DFT results

Task: estimate the BLYP result for the (11-20) rhombohedral ordered PbSe0.5Te0.5 surface [R-3m] (6.6 Å thick film) (remark: doubtful: so small a gap may close between the k-points).
Answer: computed energy gap 0.0 eV
When bulk PbSe0.5Te0.5 (alloy, Fm-3m) is measured, the band gap is 0.3 eV (300 K, optical gap).

Task: estimate the rev-vdW-DF2 result for the (010) orthorhombic HfNTi surface [Cmmm] (3.7 Å thick film).
Answer: workfunction 3.9 eV